Compound	Space group	experimental value	Method	B_RPA [GPa]
Hf2Si	Pnma	-	the RPA on the bulk modulus (on r2SCAN's orbitals)	140
MoRe4C3	P-6m2	-	the RPA on the bulk modulus (on r2SCAN's orbitals)	394
Th5Pt4Cd	Pmmm	-	the RPA on the bulk modulus (on r2SCAN's orbitals)	95
Nb3Ni2Si3	Cmcm	-	the RPA on the bulk modulus (on r2SCAN's orbitals)	207
Sc4O5	I4/m	-	the RPA on the bulk modulus (on r2SCAN's orbitals)	170
brookite (TiO2)	-	TiO2 (phase not stated): bulk modulus = 214 GPa	the RPA on the bulk modulus (on r2SCAN's orbitals)	231
Ta2Nb2C3	C2/m	-	the RPA on the bulk modulus (on r2SCAN's orbitals)	268
B6O	Cmcm	B6O (R-3m): bulk modulus = 243 GPa (polycrystal, 99% dense, pulse-echo ultrasound)	the RPA on the bulk modulus (on r2SCAN's orbitals)	232